First-principles data

1. GdCuO2 (P63/mmc), pressure: 4.5 GPa: DFT (r2SCAN) (remark: without LO-TO splitting) maximum zone-center phonon frequency (no LO-TO splitting) 756 cm-1
2. InAl2N3 (I-4m2), pressure: 20 GPa: hybrid DFT (HSE06) calculated lowest direct bandgap 3.477 eV
3. Cu4ZrS4 (I-42m), +0.8% biaxial strain parallel to (110): hybrid DFT (HSE06) calculated energy band gap 2.86 eV
4. Ca4N2HBr (R-3m): DFT (r2SCAN) electron band mass 0.82 mₑ
5. AlSbO3 (R3m): LAK calculated lowest direct bandgap 3.901 eV
6. L10 FePt (P4/mmm): DFT (PBEsol) magnetic moment per atom 1.60 μB/atom; vs observed: net moment = 1.7 μB/atom
7. NbOsBi (F-43m): DFT (PBEsol) cell volume per atom 20.6 Å^3/atom
8. TiAuIn (F-43m), +1% biaxial strain parallel to (001): PET-OMAD-S+D3(BJ) (machine-learned potential) cell volume per atom 19.9 Å^3/atom
9. V2NbC2 (C2/c): DFT (PBEsol) Debye temperature (elastic) 670.4 K
10. ZnS (P3m1): HISS calculated energy band gap 3.96 eV; vs observed: ZnS (sphalerite, F-43m): band gap = 3.6 eV (at Γ)
11. Ti3NbCu2Al6 (R3m): DFT (PBEsol) calculated energy band gap 0.00 eV
12. BaSrPb4Te6 (C2/m): r²SCAN+rVV10+SOC electron band mass 0.13 mₑ
13. Ag3SO4F (P-43m): DFT (PBEsol) electron band mass 0.41 mₑ
14. AuLiCuPSe4 (I-4), uniaxial [001] strain of +0.5%: SCAN0 calculated lowest direct bandgap 2.403 eV, energy relative to the unstrained structure 0.018 meV/atom, axial stress under uniaxial loading (tensile positive) 0.191 GPa
15. AgCaSbO4 (I-4): TM directionally averaged hole effective mass (harmonic mean) 5.497 mₑ
16. Nb3Mn2Pd (P4/mmm): r²SCAN-L density of states within about 0.2 eV of the Fermi energy 0.579 states/eV per atom